Computed values

According to PET-OMat-S (machine-learned potential), TaWCSi in R3m (remark: without LO-TO splitting) has a highest optical phonon frequency at Γ of 666 cm^-1.
According to PET-MAD-S 1.6 (machine-learned potential), SrNaP in P-62m (under biaxial strain of +1% in the (0001) plane) (remark: without LO-TO splitting) has a highest optical phonon frequency at Γ of 251 cm^-1.
At the GGA-PBE level, AlInP2 in P-4m2 (-1% strain applied along the [110] axis) (remark: without LO-TO splitting) shows a highest optical phonon frequency at Γ of 403 cm^-1.
At the r²SCAN level, w-BN in P63mc (-2.25% biaxial strain in the (0001) plane) (remark: without LO-TO splitting) shows a highest optical phonon frequency at Γ of 1173 cm^-1. In experiments on unstrained BN (hexagonal, P63/mmc), the highest zone-centre phonon is 1370 cm⁻¹ (Lorentz oscillator parameters from literature infrared data).